[r²SCAN+rVV10] HfTiGe (space group P4/nmm) (remark: doubtful: the average over energy may be far from the value at the Fermi level itself, and can even change the other way): density of states N(E) averaged over approximately E_F ± 0.2 eV = 0.772 states/eV per atom
[LDA] In2LiNaSe4 (space group I-4): CBM effective mass = 0.20 m₀
[AM05] L12 PtCo3: density of states N(E) averaged over approximately E_F ± 0.2 eV = 1.215 states/eV per atom, average band velocity magnitude at E_F = 3.294 10⁵ m/s, spin polarization near the Fermi level = -63.53 %, shear modulus (VRH average) = 118.1 GPa, E_VRH = 303.8 GPa, C11 = 326.9 GPa
[PBEsol] Co4Lu2GdLaSi4 (space group Imm2): formation energy = -0.76 eV per atom
[optB88-vdW] Ga2ZrLuLa (space group I-4m2), under 8 GPa: calculated bandgap energy = 0.00 eV
[SevenNet-l3i5 (machine-learned potential)] Mn7Pd (space group Fm-3m), under biaxial strain of -1% in the (001) plane: strain energy per atom = 1.525 meV atom⁻¹, ⟨σ_∥⟩ (tension positive) = -2.249 GPa
[PBEsol] KRbO (space group P42/mmc) (remark: without LO-TO splitting): highest-frequency Γ mode without LO–TO splitting = 289 1/cm
[OFR2] Sr8IrRu3 (space group Pm-3m) (remark: doubtful: the cell and its end members may not have kept one structure): ΔE_mix vs. Fm-3m Sr2Ir and Fm-3m Sr2Ru = -9.605 meV atom⁻¹
[LDA] SrAgZnGa (space group R3m) (remark: doubtful: it includes the strain energy of another functional's geometry): formation energy = -0.26 eV per atom
[PBEsol] Sn2Be2P3As (space group C2): average volume per atom = 20.1 Å3/atom
[CAM-B3LYP] AlB3N4 (space group P-43m), -1.5% uniaxial strain along [111]: calculated minimum direct band gap = 8.276 eV
[HSE06+D3(BJ)] Al2Se5 (space group C2/m), under uniaxial strain of -1% in the [010] direction (remark: without LO-TO splitting): highest-frequency Γ mode without LO–TO splitting = 472 1/cm
[r2SCAN] GaTi4SiC2 (space group P-6m2): calculated bandgap energy = 0.00 eV
[r2SCAN] NbCsO3 (space group P4mm): average volume per atom = 18.1 Å3/atom; vs experiment: NbCsO3 (P21/c): volume = 18.67 Å³/atom (diffraction)
[r2SCAN] SnNi6Sb (space group P-6m2): average volume per atom = 12.5 Å3/atom
[PBEsol] Al5P3BiSb (space group R3m): formation energy = -0.26 eV per atom